{"compound": "La2CuGa", "space_group": "No. 123", "method": "DFT (PBE)", "D_calc [g/cc]": 6.628, "⟨d_NN⟩ [Å]": 3.210, "length of lattice vector a [Å]": 3.681, "lattice parameter c [Å]": 7.603, "mean bond length between the Ga site and its 14 nearest neighbours [Å]": 3.452}
{"compound": "ThCr2Si2-type LaCo2P2", "space_group": "No. 139", "method": "DFT (PBE)", "D_calc [g/cc]": 6.616, "⟨d_NN⟩ [Å]": 2.400, "length of lattice vector a [Å]": 3.783, "mean bond length between the P site and its 4 nearest neighbours [Å]": 2.215, "measured": "a = 3.815, c = 11.04 Å"}
{"compound": "ordered Sn0.5Si0.5O2", "space_group": "No. 65", "method": "r2SCAN meta-GGA", "D_calc [g/cc]": 5.903, "⟨d_NN⟩ [Å]": 1.834, "length of lattice vector a [Å]": 6.254, "unit-cell edge length b [Å]": 6.427, "lattice parameter c [Å]": 2.950, "mean bond length between the Si site and its 6 nearest neighbours [Å]": 1.827}
{"compound": "W2Co3Ni3", "space_group": "No. 47", "method": "DFT (PBEsol)", "D_calc [g/cc]": 13.15, "⟨d_NN⟩ [Å]": 2.492, "length of lattice vector a [Å]": 3.489, "unit-cell edge length b [Å]": 3.654, "lattice parameter c [Å]": 7.135, "mean bond length between the W site and its 12 nearest neighbours [Å]": 2.525}
{"compound": "CdSnBr4", "space_group": "P4/nmm", "method": "rVV10", "D_calc [g/cc]": 4.570, "⟨d_NN⟩ [Å]": 2.852, "length of lattice vector a [Å]": 5.641, "lattice parameter c [Å]": 12.58, "mean bond length between the Cd site and its 13 nearest neighbours [Å]": 3.685}
{"compound": "Nd2CuS4", "space_group": "No. 139", "method": "DFT (PBEsol)", "D_calc [g/cc]": 5.664, "⟨d_NN⟩ [Å]": 2.480, "length of lattice vector a [Å]": 4.356, "lattice parameter c [Å]": 14.84, "mean bond length between the Nd site and its 9 nearest neighbours [Å]": 3.022}
{"compound": "ordered Ta0.5Nb0.5N", "space_group": "No. 59", "method": "DFT (PBEsol)", "D_calc [g/cc]": 11.99, "⟨d_NN⟩ [Å]": 2.188}
{"compound": "Ge", "space_group": "I4/mmm", "method": "DFT (PBEsol)", "D_calc [g/cc]": 4.985, "⟨d_NN⟩ [Å]": 2.448, "length of lattice vector a [Å]": 6.939, "lattice parameter c [Å]": 4.020, "mean bond length between the Ge site and its 4 nearest neighbours [Å]": 2.465, "measured": "Ge (diamond cubic, Fd-3m): density = 5.36 g/cm³"}
{"compound": "ordered In0.25Al0.75P", "space_group": "No. 6", "method": "r2SCAN meta-GGA", "D_calc [g/cc]": 3.062, "⟨d_NN⟩ [Å]": 2.384, "length of lattice vector a [Å]": 6.469, "unit-cell edge length b [Å]": 3.931, "lattice parameter c [Å]": 6.818, "interaxial angle β in the conventional cell [degrees]": 90.06}
{"compound": "PdCu2AuSn2", "space_group": "I4mm", "method": "DFT (PBEsol)", "D_calc [g/cc]": 10.88, "⟨d_NN⟩ [Å]": 2.649, "length of lattice vector a [Å]": 3.940, "lattice parameter c [Å]": 13.14, "mean bond length between the Pd site and its 9 nearest neighbours [Å]": 2.702}
{"compound": "cubic BaF2", "space_group": "Fm-3m", "system": "-3% biaxial strain in the (110) plane", "method": "DFT (PBE)", "D_calc [g/cc]": 4.856, "⟨d_NN⟩ [Å]": 2.662, "shortest center-to-vertex distance in the F coordination polyhedron [Å]": 2.662, "first-shell F bond distance (max.) [Å]": 2.723, "perpendicular strain ε_⊥ along the (110) normal [%]": 2.766, "measured": "unstrained BaF2 (fluorite, Fm-3m): density = 4.89 g/cm³ (single crystal)"}
{"compound": "GeZrO3", "space_group": "No. 221", "method": "DFT-LDA", "D_calc [g/cc]": 5.263, "⟨d_NN⟩ [Å]": 2.197, "length of lattice vector a [Å]": 4.058, "mean bond length between the Ge site and its 12 nearest neighbours [Å]": 2.870}
{"compound": "BaMgGa4", "space_group": "Pmmm", "method": "DFT (PBE)", "D_calc [g/cc]": 4.839, "⟨d_NN⟩ [Å]": 2.756, "length of lattice vector a [Å]": 4.438, "unit-cell edge length b [Å]": 4.557, "lattice parameter c [Å]": 7.474, "mean bond length between the Mg site and its 12 nearest neighbours [Å]": 3.365}
{"compound": "TlAlF4 (thallium tetrafluoroaluminate)", "space_group": "No. 123", "method": "DFT (PBEsol)", "D_calc [g/cc]": 6.075, "⟨d_NN⟩ [Å]": 1.987, "length of lattice vector a [Å]": 3.646, "lattice parameter c [Å]": 6.319, "shortest interatomic distance involving Tl [Å]": 2.922, "measured": "density = 6.09 g/cm³ (tetragonal), a = 3.62, c = 6.38 Å (H0_8)"}
{"compound": "Mn3Sb", "space_group": "No. 221", "method": "DFT (PBEsol)", "D_calc [g/cc]": 8.962, "⟨d_NN⟩ [Å]": 2.658, "length of lattice vector a [Å]": 3.759, "mean bond length between the Mn site and its 12 nearest neighbours [Å]": 2.658}
{"compound": "rock-salt SnS", "space_group": "Fm-3m", "method": "DFT (PBEsol)", "D_calc [g/cc]": 5.319, "⟨d_NN⟩ [Å]": 2.866, "length of lattice vector a [Å]": 5.731, "mean bond length between the S site and its 6 nearest neighbours [Å]": 2.866, "measured": "a = 5.8 Å (diffraction); SnS (herzenbergite, Pnma): density = 5.22 g/cm³"}
{"compound": "TlCuO", "space_group": "Cmme", "method": "DFT (PBE)", "D_calc [g/cc]": 7.503, "⟨d_NN⟩ [Å]": 2.080, "length of lattice vector a [Å]": 6.561, "unit-cell edge length b [Å]": 8.774, "lattice parameter c [Å]": 4.366}
{"compound": "NaAgO", "space_group": "No. 216", "method": "r2SCAN meta-GGA", "D_calc [g/cc]": 5.577, "⟨d_NN⟩ [Å]": 2.422, "length of lattice vector a [Å]": 5.593, "shortest interatomic distance involving Ag [Å]": 2.422}
{"compound": "Mn3Al", "space_group": "No. 139", "method": "DFT (PBEsol)", "D_calc [g/cc]": 6.645, "⟨d_NN⟩ [Å]": 2.531, "length of lattice vector a [Å]": 3.761, "lattice parameter c [Å]": 6.778, "mean bond length between the Al site and its 12 nearest neighbours [Å]": 2.574}
{"compound": "cubic barium titanium oxide", "method": "DFT (PBE)", "D_calc [g/cc]": 5.930, "⟨d_NN⟩ [Å]": 2.180, "length of lattice vector a [Å]": 4.027, "mean bond length between the Ba site and its 12 nearest neighbours [Å]": 2.848, "measured": "density = 6.02 g/cm³ (cubic), a = 3.98 Å (perovskite (E2_1), indexed as cubic perovskite type)"}
{"compound": "ordered Zr0.25Ti0.75O2", "space_group": "No. 121", "method": "DFT (PBEsol)", "D_calc [g/cc]": 4.963, "⟨d_NN⟩ [Å]": 1.895, "length of lattice vector a [Å]": 4.840, "lattice parameter c [Å]": 10.37, "mean bond length between the Ti site and its 4 nearest neighbours [Å]": 1.890}
{"compound": "KScMg2F8", "space_group": "Cm", "method": "DFT (PBE)", "D_calc [g/cc]": 2.893, "⟨d_NN⟩ [Å]": 2.025, "length of lattice vector a [Å]": 15.23, "unit-cell edge length b [Å]": 3.834, "lattice parameter c [Å]": 5.600, "interaxial angle β in the conventional cell [degrees]": 92.65}
{"compound": "HfMoSi", "space_group": "No. 216", "method": "DFT (PBE)", "D_calc [g/cc]": 8.623, "⟨d_NN⟩ [Å]": 2.665, "length of lattice vector a [Å]": 6.154, "mean bond length between the Mo site and its 8 nearest neighbours [Å]": 2.665}
{"compound": "zinc-blende cadmium(II) sulfide", "space_group": "No. 216", "system": "-0.5% biaxial strain in the (001) plane", "method": "DFT (PBE)", "D_calc [g/cc]": 4.611, "⟨d_NN⟩ [Å]": 2.566, "shortest center-to-vertex distance in the Cd coordination polyhedron [Å]": 2.566, "first-shell Cd bond distance (max.) [Å]": 2.566, "perpendicular strain ε_⊥ along the (001) normal [%]": 0.706, "measured": "unstrained CdS (cubic, F-43m): density = 4.82 g/cm³"}